Simulation summary

Calculations on CoCuAl$_4$ in C2/m with WC yield a density of states N(E) averaged over approximately E$_F$ ± 0.2 eV of 0.332 states/eV per atom. With DFT-r2SCAN, we obtain for Cs$_2$Rb$_2$HgSb$_2$ in R$\bar{3}$m a formation energy of -0.58 eV atom⁻¹. Calculations on SrZn$_2$Sb$_2$ in P$\bar{3}$m1 with DFT-PBEsol yield a mean atomic volume of 26.5 Å³/atom. Experimentally, it has a volume of 27.06 Å³/atom (diffraction). With SevenNet-0 (machine-learned potential), we obtain for KLiNb$_2$S$_6$ in R3 a polycrystalline shear modulus in the Voigt-Reuss-Hill approximation of 8.24 GPa, a modulus of elasticity (Hill average) of 21.73 GPa, an elastic modulus C$_{11}$ of 49.42 GPa, an elastic modulus C$_{12}$ of 19.20 GPa, an elastic modulus C$_{13}$ of 8.38 GPa and an elastic modulus C$_{33}$ of 24.34 GPa. Calculations on Ni9ZnP2 in P4/mmm with DFT-PBEsol yield a mean atomic volume of 10.4 Å³/atom. With PET-OMat-S (machine-learned potential), we obtain for Pt$_7$Sn in Fm$\bar{3}$m a polycrystalline shear modulus in the Voigt-Reuss-Hill approximation of 30.62 GPa, a modulus of elasticity (Hill average) of 87.59 GPa, an elastic modulus C$_{11}$ of 229.6 GPa, an elastic modulus C$_{12}$ of 199.1 GPa, an elastic modulus C$_{44}$ of 48.75 GPa and a Poisson's ratio (Voigt–Reuss–Hill average) of 0.430. With r²SCAN+D3(BJ)-ATM, we obtain for C$_4$H$_9$NO$_4$Se in Pc (1.5 GPa) a mean atomic volume of 9.0 Å³/atom. Calculations on CH3BrClF in Pnma with HSE06+D3(BJ) yield a calculated energy band gap of 4.32 eV. With DFT-r2SCAN, we obtain for Mn8Ge in I4/mmm (on the lattice of Co8Ge) a density of states N(E) averaged over approximately E$_F$ ± 0.2 eV of 1.079 states/eV per atom. With HLE17, we obtain for Ca$_2$Sn$_4$Se$_3$S$_3$ in P2/m a hole conductivity effective mass (directional harmonic mean) of 0.243 m_0. With DFT-r2SCAN, we obtain for Ni$_4$CrSe$_8$ in F$\bar{4}$3m (remark: not the ground state; doubtful: the cells may be in different spin or electronic states, so their differences needn't come from the stated change) a formation energy of -0.34 eV atom⁻¹. Calculations on MnFeCoNi in R3m (+3% equibiaxial strain in (0001)) with MEAM (force field) yield an E$_{strain}$ of 17.96 meV per atom and an average in-plane stress (tensile positive) of 7.814 GPa. With HSE06+D3, we obtain for C14H14N4O4 in P-1 a cell parameter a of 4.672 Å, a lattice constant b of 8.751 Å, a cell length c of 8.974 Å, a volumetric mass density of 1.476 g/cm3, an average nearest-neighbor distance of 1.133 Å and a shortest center-to-vertex distance in the N coordination polyhedron of 1.245 Å. Calculations on Co$_2$GaGe in Fm$\bar{3}$m (ε = +2.25% along [111], all other strain components zero) with SCAN+rVV10 yield a magnetic moment per atom of 0.37 μ_B/atom. Calculations on Mg$_2$ZrPbO$_6$ in R3 with DFT-HSE06 yield a calculated energy band gap of 3.97 eV. Calculations on TaNbRu$_3$Co$_3$ in P$\bar{4}$m2 with rVV10 (remark: doubtful: it includes the strain energy of another functional's geometry) yield a formation energy of -0.16 eV atom⁻¹.